Calculated properties

formula & space group & case & expt. & method & remark & result \\
\hline
Mg$_{2}$Nd$_{5}$ & #15 & - & - & DFT-r2SCAN & - & resistivity ρ at 300 K 412.7 μΩ·cm \\
Ge$_{3}$Sr$_{2}$ & #63 & - & - & DFT-r2SCAN & - & calculated energy band gap 0.00 eV \\
Pd4Cu3 & C2/m & (30-1) surface & - & DFT-r2SCAN & perhaps lowered by a distortion & γ$_{surf}$ 1.65 J/m^2 \\
chalcopyrite ZnGeP2 & I-42d & temperature: 300 & thermal conductivity 35 W/(m K) (in the basal plane, 300 K) & DFT-HSE06 & - & lattice thermal conductivity along the most conductive direction at 300 K from the Boltzmann transport equation with HSE06 41.89 W/(m·K); average lattice thermal conductivity without isotope scattering at 300 K from the Boltzmann transport equation using HSE06 43.84 W/(m·K); τ$_{4ph}$⁻¹/τ$_{tot}$⁻¹ for heat-carrying phonons at T = 300 K (HSE06, Boltzmann equation) 8.0 %; phonon mean free path at which the normalized cumulative κ$_{L}$ reaches 0.5 (BTE with HSE06, T = 300 K) 520.7 nm; a-axis lattice thermal conductivity at 300 K (BTE, HSE06) 40.20 W/(m·K); b-axis lattice thermal conductivity at 300 K (HSE06, phonon BTE) 40.20 W/(m·K) \\
SiTaTi & #70 & - & - & G₀W₀@r2SCAN & - & G0W0 electron lifetime at 2 eV 5.0 fs; hot-electron inelastic mean free path at 2 eV calculated with G0W0 1.2 nm; hot-electron inelastic mean free path at 5 eV calculated with G0W0 0.3 nm; G0W0 quasiparticle lifetime of holes 2 eV below the Fermi level 5.4 fs; hot-hole inelastic mean free path λ$_{h}$ at 2 eV from one-shot GW 1.2 nm \\
Cd$_{3}$Na(001) & #225 & - & - & r2SCAN+rVV10 & - & WF 3.07 eV \\
AsNiTa$_{2}$(001) & #11 & spin polarisation off & - & DFT-r2SCAN & - & γ$_{surf}$ 2.16 J/m^2 \\
chalcopyrite InLiTe$_{2}$ & - & - & - & r2SCAN+rVV10 & without LO-TO splitting & highest phonon wavenumber at q = 0 (without LO–TO splitting) 331 cm⁻¹ \\
AlN$_{3}$SiSr & #4 & - & - & derived from AMSET without the carriers' screening of phonons (r2SCAN's bands fitted to HSE06's, with spin-orbit coupling), and from the phonons' Boltzmann equation (r2SCAN) & - & dimensionless figure of merit at 600 K, optimized over hole concentration, with the phonon thermal conductivity scaled from 300 K 0.0193 \\
Bi$_{2}$Ga$_{4}$O$_{9}$ & #18 & - & Bi2Ga4O9 (Pbam): band gap 2.75 eV (powder) & DFT-HSE06 & - & calculated smallest direct band-gap energy E$_{g}$,dir 4.23 eV \\
Cu$_{2}$GaLa$_{2}$ & #71 & - & - & DFT-PBEsol & - & electron-phonon resistivity at 300 K along the direction of highest conductivity 83.07 μΩ·cm; electrical resistivity anisotropy ratio (max/min) 1.75; phonon-limited electrical resistivity at 77 K from the Ziman formula 26.34 μΩ·cm; phonon-limited temperature coefficient of resistivity α (300 K) 0.339 % per K; Drude relaxation time at 300 K 2.8 fs; plasma frequency (PBEsol) 3.91 eV \\
Hg$_{3}$P$_{8}$ & #164 & - & - & HSE06 with spin-orbit coupling & - & E$_{g}$,dir − E$_{g}$ (HSE06+SOC) 0.16 eV; SOC-induced band gap narrowing (HSE06) 0.00 eV \\
CsGaO$_{2}$(110) & #227 & - & - & DFT-r2SCAN & - & γ$_{surf}$ 0.75 J/m^2 \\
CaCoGeO$_{4}$ & #62 & - & - & Meep, on r2SCAN+U with the gap of HSE06 & - & wire-grid extinction ratio (ER) at λ = 193 nm 9.5 dB; wire-grid polarizer transmittance at 193 nm 57 % \\
As$_{2}$P$_{3}$Se$_{9}$ & #14 & - & - & r2SCAN+rVV10 & - & bulk elastic modulus 23 GPa \\
VIr5 & Cmmm & - & - & DFT-r2SCAN & - & D$_{calc}$ 20.07 g/cc; decomposition energy (negative if stable) 15 meV atom⁻¹; cohesive energy E$_{c}$ 7.07 eV per atom; D(E$_{F}$) 0.57 per eV per atom \\